Calculated properties

Within PBE, GaNbO4 (Cmmm) (+1.5% biaxial strain in the (001) plane) is found to have a volume of 11.5 Å³ per atom. Experiment gives unstrained GaNbO4 (C2) a volume of 12.59 Å³/atom (diffraction).
Within MACE-MPA-0 (machine-learned potential), BaHfO₂ (R3m) is found to have a volume of 20.0 Å³ per atom.
Within r2SCAN+rVV10, Co₃PtSi₄ (R3) is found to have a volume of 11.4 Å³ per atom.
Within PBE, GdMnPb (P63/mmc) (remark: not the ground state) is found to have a volume of 23.9 Å³ per atom.